RhPt3 (I4/mmm); r²SCAN+rVV10; calculated bandgap energy 0.0 eV
Ru4CN2O (P2/m); TM (remark: doubtful: it includes the strain energy of another functional's geometry); E_f 0.5 eV atom⁻¹
HgZn3S2Se2 (P3m1); LAK; calculated min. direct gap 1.365 eV
Mg2NiAu3 (R-3m); TM; average volume per atom 17 Å³ per atom
Pt6AuSb (Fm-3m); HISS (remark: without LO-TO splitting); highest phonon wavenumber at q = 0 (without LO–TO splitting) 187 cm-1
Ag2Ga2SSe3 (C2); SevenNet-0 (machine-learned potential); average volume per atom 25 Å³ per atom
ordered Na0.25Li0.75H (Pm-3m); PET-OMAD-S (machine-learned potential); shear modulus (VRH average) 22.37 GPa; Young's modulus (Voigt–Reuss–Hill average) 56.36 GPa; maximum zone-centre vibrational frequency of the computational cell 1094 cm-1; mixing enthalpy with respect to Fm-3m LiH and Fm-3m NaH 59.33 meV/atom; ν_VRH 0.260; polycrystalline longitudinal sound velocity 8.186 km/s
Pt4P3N5 (R3); optB86b-vdW (remark: doubtful: it includes the strain energy of another functional's geometry); mixing enthalpy with respect to Pa-3 PtN2 and Pa-3 PtP2 6.594 meV/atom
Cu3Ge (Pm-3m); rev-vdW-DF2; average DOS within approximately ±0.2 eV of the Fermi level 0.331 states/eV per atom; average Fermi velocity 9.562 10⁵ m/s
Cs3TeO4F (P-43m); WC; average electron effective mass 0.73 m₀
HfAlB4 (P6/mmm), 1:1 superlattice; r²SCAN; average volume per atom 9 Å³ per atom
Zn3S2Te (I-4m2); r²SCAN; E_f -0.8 eV atom⁻¹
Ra2MgSeO6 (Fm-3m); r²SCAN; calculated bandgap energy 1.2 eV
Ba4Ta2O9 (P63/m); r²SCAN50; calculated bandgap energy 8.7 eV
CuGeAsS (R3m); r²SCAN; density 5.035 g/cm^3; ⟨dNN⟩ 2.283 Å; a 3.843 Å; unit cell dimension c 18.81 Å; avg. NN distance at the S site (4 neighbors) 2.276 Å
YCuTe2 (Cm); MS-PBEl; average volume per atom 28 Å³ per atom
VWIrNi (Pmmm); r²SCAN; average DOS within approximately ±0.2 eV of the Fermi level 0.537 states/eV per atom; average Fermi velocity 4.916 10⁵ m/s; free-carrier plasma energy averaged over all directions 5.641 eV; orientationally averaged ρλ figure of merit 9.071 10⁻¹⁶ Ω m²
Hg4ZnSe2Te3 (Imm2); r²SCAN (remark: without LO-TO splitting); highest phonon wavenumber at q = 0 (without LO–TO splitting) 179 cm-1
Ba2BiNbO6 (C2/m), +0.8% strain applied along the [001] axis; HSE; calculated min. direct gap 3.096 eV [expt.: Ba2BiNbO6 (double perovskite, R-3): smallest direct gap = 3.24 eV (film, UV-vis transmission and reflection)]
GePb3 (I-42d); TASK; average DOS within approximately ±0.2 eV of the Fermi level 0.178 states/eV per atom
Sc4Ti2MgZnN2 (I4/mmm); GGA-PBEsol; shear sound speed (polycrystalline) 4.660 km/s; Debye temperature (elastic) 608.6 K
In2Al2P3As (P3m1), keeping the Ga2Al2P3As lattice; r²SCAN; ⟨dNN⟩ 2.351 Å; avg. NN distance at the In site (4 neighbors) 2.456 Å
RuSn2 (I4/mcm); r²SCAN; average DOS within approximately ±0.2 eV of the Fermi level 0.596 states/eV per atom
Ra2LaSbO6 (R-3), +1.5% uniaxial strain along [11-20]; r²SCAN; lowest zone-centre optic mode frequency (negative when imaginary) 23.34 cm-1; average high-frequency dielectric constant 4.063; mean long-wavelength refractive index 2.016